Calculated properties

| crystal | symmetry | functional | formation energy [eV/atom] | lab value |
|---|---|---|---|---|
| Cs23AlTh12Se36 | Cm | HSEsol | -1.71 | - |
| orthorhombic Ta3Co3GaSiAs | C2221 | DFT-r2SCAN | -0.51 | - |
| tetragonal Y5Ag2Bi | I4/mcm | DFT-PBEsol | -0.44 | - |
| hexagonal CsTi9AlSn2Bi4 | P-6m2 | r²SCAN+rVV10 | -0.34 | - |
| rhombohedral Al2O3 (alumina) | R-3 | DFT-r2SCAN | -3.22 | Al2O3 (corundum, R-3c): formation enthalpy -1675.7 kJ/mol (single crystal, 298.15 K, combustion calorimetry) |
| cubic Fe2In2O7 | Fd-3m | DFT-r2SCAN | -1.60 | - |
| Cs2InRhTe2Se2 | R-3m | r²SCAN+rVV10 | -0.88 | - |
| triclinic CdIn6SnTe8Se4 | P1 | r²SCAN+rVV10 | -0.44 | - |
| Pa4N5Te3 | P4/nmm | DFT-r2SCAN | -1.77 | - |
| β-AgI | P63mc | DFT-r2SCAN | -0.31 | formation enthalpy -62 kJ/mol (at 298 K, from a thermochemical table) |
| tetragonal V2Ru3Te | I4/mmm | DFT-r2SCAN | -0.30 | - |
| ThRu3 | Pmma | DFT-r2SCAN | -0.16 | - |
| GaClF2 | P4212 | HSE06+D3 | -2.20 | - |
| triclinic NaCuHgHfO4 | P-1 | DFT-HSE06 | -1.78 | - |
| triclinic Li16Zn8Al16Se37S2 | P1 | r²SCAN+rVV10 | -1.13 | - |
| cubic ordered Ba0.5Ca0.5Bi3 | Fm-3m | DFT-r2SCAN | -0.45 | - |
| trigonal CsHf12N15 | P-31m | DFT-r2SCAN | -1.77 | - |
| SiOTe | P21/c | r²SCAN+rVV10 | -1.42 | - |
| orthorhombic WTcIr2 | Ama2 | DFT-r2SCAN | -0.32 | - |
| Gd12Ga6Al10Hf3O48 | R-3 | DFT-r2SCAN | -3.30 | - |
| trigonal Ti9Au2C6Cl4 | P-31m | DFT-r2SCAN | -1.13 | - |
| tetragonal Ba3O2(O2) | P4/nmm | DFT-r2SCAN | -2.46 | - |
| π-tin monosulfide | P213 | r²SCAN+rVV10 | -0.52 | SnS (Pnma): formation enthalpy -100 kJ/mol, or -0.5182 eV/atom (298 K) |
| cubic Na6O(SO4)2 | Fm-3m | DFT-PBEsol | -1.78 | - |